## monoclinic ordered Hf0.5Ti0.5O2 (space group Cm)
PBEsol results
E_f: -3.4 eV/atom
measured: HfTiO4 (orthorhombic alpha-PbO2 type, disordered, Pbcn): formation enthalpy = -2034 kJ/mol (powder, 298 K, oxide-melt solution calorimetry with tabulated oxide enthalpies)

## Ga5PAs2Sb2 (space group Cm)
LDA results
E_f: -0.2 eV/atom